First-principles data

SiTe (space group C2)
functional: vdW-DF3-opt2
V/N: 31 Å³/atom

Pt3SnZrSe10 (space group P3m1), (0001) in-plane biaxial strain of +1.6%
functional: GFN1-xTB (tight binding)
remark: doubtful: it relaxed to a cell whose proportions differ from the given one's by over 8%
V/N: 20 Å³/atom

Zr2Hf2S5Se3 (space group Pm)
functional: r2SCAN+D3(BJ)
V/N: 24 Å³/atom

Ni5Sc (space group P6/mmm)
functional: PBEsol
V/N: 12 Å³/atom
experiment: volume = 12.34 Å³/atom (diffraction)

Ni3Ge4 (space group R-3m)
functional: r2SCAN
V/N: 14 Å³/atom

Au3Cu2 (space group P-3m1), +3.6% uniaxial strain along [11-20]
functional: MACE-MPA-0 (machine-learned potential)
V/N: 17 Å³/atom

FeRh5 (space group P4/mmm), 15 GPa
functional: PBEsol
remark: not the ground state
V/N: 12 Å³/atom

scheelite-type ZrSiO4
functional: SevenNet-l3i5 (machine-learned potential)
V/N: 10 Å³/atom
experiment: volume = 9.81 Å³/atom (diffraction)

Pt2SnS4Se2 (space group P3m1)
functional: r2SCAN+rVV10
V/N: 21 Å³/atom

NiPb2F6 (space group P-3m1)
functional: r2SCAN
V/N: 13 Å³/atom

Ru4Nb4CN3 (space group Pmm2)
functional: PBEsol
V/N: 12 Å³/atom

ScBiS3 (space group P-1), P-1 order with 75% unlike pairs
functional: PBEsol
V/N: 24 Å³/atom

AlGa7Se5S3 (space group P3m1)
functional: rev-vdW-DF2
V/N: 24 Å³/atom

C2ZnN2Se2 (space group C2/m), at 0.5 GPa
functional: vdW-DF3-opt2
V/N: 18 Å³/atom

GaLuO3 (space group R3m)
functional: PBEsol
V/N: 13 Å³/atom

Nb6FeAl2 (space group P-62m)
functional: r2SCAN+rVV10
V/N: 17 Å³/atom

La3Se4 (space group R-3m)
functional: optB88-vdW
V/N: 32 Å³/atom
experiment: La3Se4 (I-43d): volume = 26.45 Å³/atom (diffraction)

C4H5ClN2O4 (space group P21/c)
functional: CHGNet 0.3.0+D3(BJ) (machine-learned potential)
V/N: 10 Å³/atom
experiment: volume = 10.63 Å³/atom (294 K, diffraction)

AuNi4Ti (space group F-43m), 2.5 GPa
functional: OFR2
V/N: 12 Å³/atom

TiPt8 (space group I4/mmm), -3% uniaxial strain along [110]
functional: PBEsol
V/N: 15 Å³/atom
experiment: unstrained TiPt8 (I4/mmm): volume = 14.96 Å³/atom (diffraction)

FeIrCaGe2 (space group I-4m2)
functional: LDA
V/N: 16 Å³/atom

InRh6V (space group P4/mmm)
functional: r2SCAN+rVV10
V/N: 14 Å³/atom

Hg2Cd3Se4Te (space group Imm2)
functional: MACE-MPA-0 (machine-learned potential)
V/N: 32 Å³/atom

NiCoMo2Si2 (space group F-43m)
functional: PBEsol
V/N: 14 Å³/atom